Calculated properties

At the optB88-vdW level, Cu3VSe3Te (space group No. 160) shows a volume per atom of 23 Å3/atom.
At the LDA level, Hf3TaP4 (space group P3m1) shows a volume per atom of 17 Å3/atom.
According to LDA, SnC (space group No. 44) has a volume per atom of 16 Å3/atom.
At the GGA-PBEsol level, Si5C (space group No. 119) shows a volume per atom of 16 Å3/atom.
According to LDA, LiYPtSi (space group No. 216) has a volume per atom of 16 Å3/atom.
According to r2SCAN+D3(BJ), BaSb (space group No. 187) has a volume per atom of 43 Å3/atom.
Experimentally, ZnGeP2 (I-42d) has a volume of 20.05 Å³/atom (diffraction). According to r²SCAN, ZnGeP2 (space group C222) has a volume per atom of 20 Å3/atom.
At the LDA level, MgCu2Al (space group No. 12) shows a volume per atom of 13 Å3/atom.
According to GGA-PBEsol, ordered Sc0.75Al0.25N (space group No. 12) (biaxial ε_∥ = +0.75%, (001) plane) has a volume per atom of 11 Å3/atom.
According to WC, NiAu2Zn (space group No. 225) has a volume per atom of 15 Å3/atom.
In experiments on unstrained CdS (P63mc), the volume is 25.12 Å³/atom (diffraction). According to r²SCAN, wurtzite CdS (space group No. 186) (biaxial ε_∥ = +4.5%, (0001) plane) has a volume per atom of 27 Å3/atom.
At the r²SCAN level, SrSe3 (space group No. 7) shows a volume per atom of 29 Å3/atom.
At the GGA-PBEsol level, RbLiGa2S4 (space group No. 82) (biaxial ε_∥ = +3%, (100) plane) shows a volume per atom of 24 Å3/atom.
At the GGA-PBEsol level, Ta8AlGaGe2 (space group No. 89) (biaxial ε_∥ = -1.2%, (001) plane) shows a volume per atom of 16 Å3/atom.
In the lab, CsCaCO3F (P-62m) shows a volume of 16.19 Å³/atom (293 K, diffraction). At the r2SCAN+D4 level, CsCaCO3F (space group No. 187) shows a volume per atom of 16 Å3/atom.
According to vdW-DF-C09, In2Al2PSb3 (space group No. 160) has a volume per atom of 30 Å3/atom.
According to LDA, Ga3Al2Bi3Sb2 (space group No. 5) has a volume per atom of 30 Å3/atom.
At the vdW-DF-cx level, HfZrNi2 (space group Amm2) shows a volume per atom of 16 Å3/atom.
According to GAM, CsVF3 (space group Pm-3m) has a volume per atom of 17 Å3/atom.
When unstrained AlSb (F-43m) is measured, the volume is 28.86 Å³/atom (diffraction). According to PET-MAD-S 1.6 (machine-learned potential), AlSb (space group F-43m) (-1% uniaxial strain along [110]) has a volume per atom of 29 Å3/atom.
Experiment gives Cl (Cmce) at ambient pressure a volume of 28.35 Å³/atom (100 K, diffraction). According to LDA, Cl (space group No. 14) (under 1.5 GPa) has a volume per atom of 21 Å3/atom.
According to r²SCAN, Ca2RuZnO6 (space group No. 87) has a volume per atom of 11 Å3/atom.
According to HSE, Ca3AgSn2 (space group No. 123) has a volume per atom of 27 Å3/atom.
According to PET-MAD-S 1.6 (machine-learned potential), KAgAsCl6 (space group No. 5) has a volume per atom of 29 Å3/atom.